Within DFT-r2SCAN, GdBi2 in P4/nmm is found to have a magnetization M of 0.0 μB per atom.
Within DFT-r2SCAN, GdMg3Hg4 in Im-3m is found to have a computed bandgap energy of 0.0 eV.
Within r2SCAN+rVV10, Li2MnF5 in P-1 is found to have a computed smallest valence-to-conduction band separation at the same k-point of 1.42 eV.
KCrSe2 in R-3m (start: HSE06) was studied in spin-polarised G0W0 from HSE06 (with PBE+U's spin-orbit coupling added), where its SOC-corrected G₀W₀ bandgap (HSE06 starting point) equals 2.19 eV, its conduction band edge spin splitting (HSE06+G0W0 with SOC) equals 0.77 eV and its energy of the lowest unoccupied d state above the CBM (G0W0 on HSE06, with SOC) equals 0.00 eV.
BaMn2O3 in Immm was studied in r2SCAN+rVV10, where its formation enthalpy equals -2.3 eV per atom.
Within r2SCAN+U, monoclinic trirutile CrTa2O6 is found to have a crystal density of 8.09 g/cm3 and a decomposition energy (negative if stable) of 22 meV/atom.
Within DD-RSH-CAM with spin-orbit coupling, K2PbCl6 in P21/c is found to have a computed bandgap energy of 5.0 eV.
HgI2 in C2/m was studied in r2SCAN+D4, where its magnetization M equals 0.0 μB per atom.
In experiments on Tb2SnS5 (Pbam), the volume is 20.64 Å³/atom (293 K, diffraction). Within DFT-r2SCAN, Tb2SnS5 in Pbam is found to have an average volume per atom of 21 Å3/atom.
Ni3O4 in Cmmm was studied in r2SCAN+U+rVV10, where its average volume per atom equals 10 Å3/atom.
Within DFT-PBE, Ge(SeO3)2 in P2_1/c is found to have a formation enthalpy of -1.0 eV per atom.
Within DFT-r2SCAN, cubic Laves phase ZrMo2 is found to have a magnetization M of 0.0 μB per atom.
Within DFT-PBEsol, K2CoH7 in Imm2 is found to have a crystal density of 1.85 g/cm3.
Within DD-r2SCANH with spin-orbit coupling, Sr2ScGaO5 in Ima2 is found to have a DD-r²SCANH direct–fundamental gap difference Eg,dir − Eg of 0.00 eV.
Within r2SCAN+U, Tl2CrCl4 in Cmce (remark: the magnetic order is undecided) is found to have a maximum on-site magnetic moment of 3.46 μ_B, a magnetisation μ0M of 0.23 T and a ferromagnetic stabilization energy relative to the lowest competing magnetic order of 0.3 meV per magnetic atom.
Experimentally, ErCuSi (P63/mmc) has a volume of 17.96 Å³/atom (diffraction). Within DFT-PBE, ErCuSi in P6_3/mmc is found to have an average volume per atom of 18 Å3/atom.
La2AgIn3 in P3m1 was studied in DFT-HSE06, where its computed bandgap energy equals 0.0 eV.
Within DFT-HSE06, AgAl3Te5 in P21 is found to have a computed bandgap energy of 2.1 eV.
In experiments on Tl2MnGeTe4 (I-42m), the volume is 30.70 Å³/atom (175 K, diffraction). Within DFT-r2SCAN, Tl2MnGeTe4 in I-42m is found to have an average volume per atom of 32 Å3/atom.
Within DFT-PBE, Pt4B3 in Cm is found to have a modulus of rigidity (G) of 47 GPa and a modulus of elasticity of 132 GPa.
Within the learned potential PET-OMATPES, at its own relaxed structure and not DFT's, Ba2CoFeO5 in Pma2 is found to have an equilibrium volume predicted by a machine-learned interatomic potential of 14.21 Å3/atom, a formation energy from a machine learning potential at its own optimized geometries of -2.142 eV per atom and a MLIP energy above competing phases (MLIP-relaxed structures) of 48 meV/atom.
In the lab, LiZnN (F-43m) shows a formation enthalpy of -137 kJ/mol (powder, high-temperature oxide melt drop solution calorimetry). half-Heusler LiZnN was studied in DFT-PBE, where its formation enthalpy equals -0.3 eV per atom.
KLiS in P-6m2 was studied in DFT-PBE, where its crystal density equals 1.85 g/cm3, its decomposition energy (negative if stable) equals 67 meV/atom and its atomisation energy per atom equals 3.02 eV per atom.
CoBeB in Cmcm was studied in DFT-r2SCAN (remark: the magnetic order is undecided), where its maximum on-site magnetic moment equals 0.66 μ_B, its magnetisation μ0M equals 0.00 T, its magnitude of the spin polarisation of the Fermi-level density of states equals 0.0 % and its ferromagnetic stabilization energy relative to the lowest competing magnetic order equals -1 meV per magnetic atom.